Calculated properties

Calculations on orthorhombic Mo4IrPt3 (Amm2, no. 38) with r²SCAN yield a resistivity ρ at 300 K of 16.4 uOhm cm.
Calculations on PdGa (Pm-3m) with TM yield a mean atomic volume of 14.3 A^3/atom. Experimentally, PdGa (P213) has a volume of 14.68 Å³/atom (295 K, diffraction).
Calculations on CuAg2C3N3S3 (Cm) (+3.6% biaxial strain in the (001) plane, other dimensions held) with r²SCAN (remark: without LO-TO splitting) yield a highest Γ-point phonon frequency of 2192 cm-1.
With SOGGA, we obtain for monoclinic Ni2Ge3O8 (C2/m, no. 12) a net magnetization of 0.31 μB per atom.
With r²SCAN, we obtain for Ca3SnF2 (Cmcm) (+1.6% biaxial strain in the (001) plane) an energy relative to the unstrained structure of 2.846 meV per atom and an average in-plane normal stress (+ tensile, − compressive) of 1.223 GPa.
Calculations on rhombohedral CaMgSe2 (R3m, no. 160) with LDA yield a computed minimum vertical band gap of 2.461 eV.
With HSE, we obtain for rhombohedral Sc2Se3 (scandium(III) selenide) (R-3c, no. 167) (at the lattice parameters of Sc2S3) a computed band-gap energy of 1.64 eV. Experiment gives unstrained Sc2Se3 (Fddd) a band gap of 2.13 eV.
With GGA-PBEsol, we obtain for cubic LiBC4P4 (P-43m, no. 215) a lowest optical phonon frequency at Γ (imaginary shown as negative) of -35.32 cm-1, a direction-averaged optical dielectric constant of 3.167, a static refractive index n(0) averaged over directions of 1.780 and a birefringence n∥ − n⊥ relative to the optic axis of 0.000.
Calculations on tetragonal V2Al (I4/mmm, no. 139) with PET-MAD-S 1.6 (machine-learned potential) yield a lowest optical phonon frequency at Γ (imaginary shown as negative) of 225.9 cm-1.
Calculations on orthorhombic V5Cu (Cmmm, no. 65) with GGA-PBEsol yield a Debye temperature derived from elastic moduli of 408.5 K.
Calculations on tetragonal KTlBr2 (P4/mmm, no. 123) with PET-OMAD-S (machine-learned potential) yield a transverse acoustic velocity vT in polycrystalline form of 1.255 km/s and a Debye temperature derived from elastic moduli of 127.9 K.
Calculations on monoclinic Al2NP (Cm, no. 8) (-2% [100] uniaxial strain) with sX-LDA yield a computed band-gap energy of 0.55 eV.
Calculations on tetragonal K2TaSCl5 (I4mm, no. 107) with GGA-PBEsol (remark: without LO-TO splitting) yield a highest Γ-point phonon frequency of 465 cm-1.
With GGA-PBEsol, we obtain for monoclinic PbCO2Cl (C2/m, no. 12) a static dielectric constant ε0 of 30.8.
Calculations on monoclinic AsSeBr (P2_1/m, no. 11) with rVV10 yield a computed band-gap energy of 0.92 eV.
With N12-SX, we obtain for hexagonal ordered W0.5Mo0.5S2 (P-6m2, no. 187) (+3% isotropic strain within the (0001) plane) a computed minimum vertical band gap of 1.572 eV. In experiments on unstrained W0.5Mo0.5S2 (alloy, P63/mmc), the smallest direct gap is 1.92 eV (80 K, reflectance).
With GGA-PBEsol, we obtain for tetragonal Ti2CuPb (P4/mmm, no. 123) a C13 of 103.4 GPa, a C33 of 179.4 GPa, a C44 of 90.77 GPa, a Poisson's ratio (Voigt–Reuss–Hill average) of 0.314, a longitudinal wave velocity of the polycrystalline aggregate of 4.569 km/s and a transverse acoustic velocity vT in polycrystalline form of 2.379 km/s.
With HISS, we obtain for tetragonal ordered ZnSe0.25S0.5Te0.25 (I-4, no. 82) a computed minimum vertical band gap of 2.989 eV.
With r2SCAN+rVV10, we obtain for La2Ni (I4/mcm) a computed band-gap energy of 0.00 eV.
Calculations on trigonal GaB2NSb2 (P3m1, no. 156) (at the lattice parameters of GaB2NAs2) with PBEsol+D4+SOC yield a density of electronic states g(E) within roughly 0.2 eV on either side of the Fermi level of 0.117 states/eV per atom.
Calculations on K3AlP2 (Ibam) with vdW-DF-cx yield a computed band-gap energy of 1.05 eV.
Calculations on monoclinic SrLaO4 (Cm, no. 8) (ε_biax = +2.25% in the (100) plane, all other strains zero) with TPSS (remark: doubtful: the average over energy may be far from the value at the Fermi level itself, and can even change the other way) yield a density of electronic states g(E) within roughly 0.2 eV on either side of the Fermi level of 1.156 states/eV per atom.
With GFN1-xTB (tight binding), we obtain for trigonal InGa5As6 (P31m, no. 157) a mean atomic volume of 24.2 A^3/atom.
Calculations on hexagonal Zr5CN4 (P-6m2, no. 187) (at the lattice parameters of Nb5CN4) with GGA-PBEsol yield a resistivity ρ at 300 K of 33.8 uOhm cm.